Calculated properties

1. orthorhombic B$_{3}$NP$_{2}$ (No. 44), +3% biaxial strain parallel to (100): DFT-PBEsol (remark: doubtful) mean clamped-ion dielectric constant 8.703, orientationally averaged refractive index in the long-wavelength limit 2.950
2. TaIrSi2 (Pmn21), +3% biaxial strain in the (001) plane: DFT-PBEsol calculated electronic band gap 0.00 eV
3. hexagonal ordered Ca$_{0.5}$Ba$_{0.5}$H$_{2}$ (No. 187): DFT (LDA) volume per atom 13.4 Å³ per atom
4. chalcopyrite AgGaS2 (I-42d), -1% biaxial strain in the (001) plane: DFT (LDA) volume per atom 20.4 Å³ per atom [experiment: unstrained AgGaS2 (I-42d): volume 21.30 Å³/atom (diffraction)]
5. orthorhombic ordered Hf$_{0.25}$Zr$_{0.75}$Si$_{2}$ (No. 38), at the lattice parameters of HfTi$_{3}$Si$_{8}$: DFT-r2SCAN electronic density of states near the Fermi level (within about 0.4 eV) 0.190 states/eV per atom
6. RuNiSi2 (P21), -2% biaxial strain in the (001) plane: DFT-PBEsol volume per atom 11.7 Å³ per atom
7. orthorhombic ordered Mg$_{0.5}$Zn$_{0.5}$F$_{2}$ (No. 65): DFT-PBE (remark: without LO-TO splitting) highest optical phonon frequency at Γ 491 cm-1
8. monoclinic Ni$_{5}$Ge$_{3}$ (No. 15), +2% axial strain in the [001] direction: PET-OMAD-S (machine-learned potential) strain energy 2.160 meV per atom, uniaxial stress (+ tensile, − compressive) 2.964 GPa